Computed values

Calculations on a (110)-oriented surface of Mg2Y3Ag (P4/mmm) (film thickness 10.4 Å) with PBEsol yield a work function of 3.6 eV.

Calculations on a (010)-oriented surface of Ru2CoNiGe4 (Cm) (film thickness 3.7 Å) with r²SCAN yield a surface formation energy of 1.5 J/m².

Calculations on SrMgZn2Ge2 (P-3m1) with PBEsol yield an E_f of -0.4 eV per atom.

With MACE-MPA-0 (machine-learned potential), we obtain for MgRh2Bi4 (R-3m) a stiffness matrix element C44 of 28.48 GPa, a Poisson's ratio from the Hill-averaged bulk and shear moduli of 0.314, a longitudinal acoustic velocity (polycrystalline average) of 2.763 km/s, an aggregate shear-wave velocity V_S of 1.439 km/s and a Debye temperature from elastic wave velocities of 163.7 K.

Calculations on neutral Va_Si (next to 1 Ge and 3 Sn) in ordered Si0.5Ge0.125Sn0.375 (R3) (32-atom cell, μ_i = μ_i(pure element)) with SCAN (remark: doubtful: it includes the strain energy of another functional's geometry) yield an energy of formation of 0.5 eV.

With HSE06+D3, we obtain for a 2D sheet of ordered ZrS1.5Se0.5 (Pmn21) (number of layers: 4) (remark: doubtful) an IP of 6.7 eV. Experiment gives ZrS1.5Se0.5 (alloy, P-3m1) an ionisation energy of 6.74 eV ((001) face, photoemission threshold).

With r²SCAN, we obtain for neutral Va_Ta in TaNbWMo (F-43m) (32-atom simulation cell) a density of states N(E) averaged over approximately E_F ± 0.4 eV of 0.734 states/eV per atom.

Calculations on a (110)-oriented surface of RuIr2NiAl4 (P4mm) (film thickness 6.3 Å) with SOGGA yield a density of states N(E) averaged over approximately E_F ± 0.2 eV of 0.557 states/eV per atom.

Calculations on neutral Va_Mg in MgTiCu4 (F-43m) (24-atom cell, μ_i = μ_i(pure element)) with rev-vdW-DF2 (remark: doubtful: it includes the strain energy of another functional's geometry) yield an energy of formation of 1.9 eV.

Calculations on Sc2Ni2Zn (Immm) with mBEEF yield a computed band gap of 0.0 eV.

With PBEsol, we obtain for Hg substituting for Sc (site 1 of 4) in Sc4HfTiO10 (Cm) (1 in 12) a total spin magnetic moment of the cell of 1 Bohr magnetons and a max. atomic spin moment m_s of 0.249 Bohr magnetons.

Calculations on neutral Va_Bi (site 3 of 3) in Bi2S3 (P-1) (30-site supercell, μ_S at the S-rich limit) with PET-OMat-S (machine-learned potential) yield an energy of formation of 1.4 eV.

Calculations on Hf3Zr2C2N3 (C2/m) with optB88-vdW yield a density of states N(E) averaged over approximately E_F ± 0.4 eV of 0.228 states/eV per atom.

Calculations on neutral Va_Ni in Pd4NiAlP (P4/mmm) (28-atom simulation cell) with r²SCAN yield a density of states N(E) averaged over approximately E_F ± 0.4 eV of 0.267 states/eV per atom.

Calculations on Re_Y in AlB2-type YSi2 (12.5% Re-doped) with r²SCAN yield a density of states N(E) averaged over approximately E_F ± 0.4 eV of 0.379 states/eV per atom.

With PET-OMat-S (machine-learned potential), we obtain for Hf4Zn2In5 (P2/m) an E_f of -0.2 eV per atom.

Calculations on TlHfS2F (P21/m) with r2SCAN+SOC (remark: doubtful) yield a harmonic mean of the directional hole effective masses of 0.667 m0.

With r2SCAN+D3(BJ)-ATM, we obtain for neutral Va_O (site 2 of 4) in HfGe3O8 (P2/m) (48-atom cell, μ_i = μ_i(pure element)) an energy of formation of 5.3 eV.

Calculations on Y4Ni6TlInGe8 (I-42m) with PET-OMat-S (machine-learned potential) yield a Hill-averaged shear modulus G_H of 28.23 GPa, a Hill Young's modulus E_H of 77.28 GPa, a maximum zone-centre phonon frequency ω_max of the modelled cell of 290.5 cm^-1, a ΔE_mix vs. P-4m2 Y2Ni3TlGe4 and P-4m2 Y2Ni3InGe4 of 0.094 meV per atom, a Poisson's ratio from the Hill-averaged bulk and shear moduli of 0.369 and a longitudinal acoustic velocity (polycrystalline average) of 4.232 km/s.

Calculations on Cl_Br in Tl5Te2Br (I4/mcm) (substituted fraction x = 1/4) with r²SCAN yield a substitution energy of -0.1 eV.

With LDA, we obtain for Cu substituting for Ni (site 2 of 4) in PdNi7 (P4/mmm) (14.3% Cu) a density of states N(E) averaged over approximately E_F ± 0.4 eV of 1.509 states/eV per atom, a DOS spin polarization near E_F of -50.42 %, a total spin magnetic moment of the cell of 3.513 Bohr magnetons and a max. atomic spin moment m_s of 0.674 Bohr magnetons.

Calculations on a (001)-oriented surface of V2WSi6 (C222) (film thickness 12.7 Å) with PBEsol yield a density of states N(E) averaged over approximately E_F ± 0.2 eV of 0.627 states/eV per atom, a DOS spin polarization near E_F of -14.90 % and a max. atomic spin moment m_s of 0.655 Bohr magnetons.

With r²SCAN, we obtain for a (110)-oriented film of ThAu2In (around 12 angstroms thick, outermost gold swapped out for palladium) a work function of 3.2 eV.

Calculations on neutral Ca_Mg in ordered CaMg0.5Zn1.5 (R-3m) (24-atom simulation cell) with r²SCAN yield a density of states N(E) averaged over approximately E_F ± 0.4 eV of 0.559 states/eV per atom.